Simulation summary

triclinic Rb4SnO4 (P-1) by MACE-MPA-0 (machine-learned potential) -> atomic volume 23.9 Å^3/atom [expt.: volume 22.45 Å³/atom (293 K, diffraction)]
Ca2GeO4 (P21/c) by PBE+D3(BJ) -> atomic volume 14.4 Å^3/atom [expt.: Ca2GeO4 (Pnma): volume 14.46 Å³/atom (295 K, diffraction)]
monoclinic MgCd2ZnTe4 (Cm), -0.5% uniaxial strain along [001] by MACE-MPA-0+D3(BJ) (machine-learned potential) -> atomic volume 32.9 Å^3/atom
InGaSSe (R3m) by DFT-LDA -> atomic volume 24.2 Å^3/atom
rhombohedral TaCo3 (R-3m) by MACE-MPA-0 (machine-learned potential) -> atomic volume 12.2 Å^3/atom [expt.: volume 12.21 Å³/atom (diffraction)]
tetragonal Al3Sb2Bi (I-4m2) by DFT (PBE) -> atomic volume 31.2 Å^3/atom
Hg6Sn2Se7Te (Pm) by DFT-LDA -> atomic volume 23.5 Å^3/atom
rhombohedral BaSrF2Cl2 (R-3m) by DFT (PBEsol) -> atomic volume 25.1 Å^3/atom
tetragonal ScGaAl2P4 (P4/mmm), +2% biaxial strain in the (001) plane by MACE-MPA-0 (machine-learned potential) -> atomic volume 17.6 Å^3/atom
Ag3Cu3Sn2 (Pm), -2% biaxial strain in the (100) plane by DFT (PBEsol) -> atomic volume 16.0 Å^3/atom
Cd2SSe (Cm) by PET-MAD-S 1.6 (machine-learned potential) -> atomic volume 27.0 Å^3/atom
monoclinic In7GaTe4Se4 (Pm), -2% uniaxial strain along [100] by rev-vdW-DF2 -> atomic volume 32.2 Å^3/atom
monoclinic ZnCdCu4Si2Se8 (Pm) by DFT (PBEsol) -> atomic volume 21.4 Å^3/atom
ZrTiSi2 (Pmmm) by DFT (PBEsol) -> atomic volume 15.8 Å^3/atom
orthorhombic W2MoSi6 (C222) by CHGNet 0.3.0 (machine-learned potential) -> atomic volume 13.6 Å^3/atom
hexagonal Co3NiCu3Zn (P-6m2), at 6 GPa by DFT (PBEsol) -> atomic volume 10.8 Å^3/atom
monoclinic ZrSi2O6 (C2), +1% uniaxial strain along [100] by RPBE -> atomic volume 16.4 Å^3/atom
orthorhombic Ti3Mo3Ga4 (Amm2) by PET-MAD-S 1.6 (machine-learned potential) -> atomic volume 15.5 Å^3/atom
hexagonal RhCu (P-6m2), -2% biaxial strain in the (0001) plane by SCAN -> atomic volume 12.4 Å^3/atom
tetragonal HfPbO4 (P-4m2), at 5 GPa by DFT (PBE) -> atomic volume 12.0 Å^3/atom
Sr2Mn2O5 (Pbam), +0.75% biaxial strain in the (010) plane by DFT (PBEsol) (remark: not the ground state) -> atomic volume 12.6 Å^3/atom [expt.: unstrained Sr2Mn2O5 (Pbam): volume 12.58 Å³/atom (diffraction)]
monoclinic TaW2Mo3 (Pm), -0.75% uniaxial strain along [100] by PET-MAD-S 1.6 (machine-learned potential) -> atomic volume 16.1 Å^3/atom
rhombohedral Y2Sc3Al2N7 (R3m), -0.5% biaxial strain in the (0001) plane by PET-MAD-S 1.6+D3(BJ) (machine-learned potential) -> atomic volume 11.1 Å^3/atom
cubic PdIn (Pm-3m), -1.5% uniaxial strain along [001] by DFT (PBEsol) -> atomic volume 17.1 Å^3/atom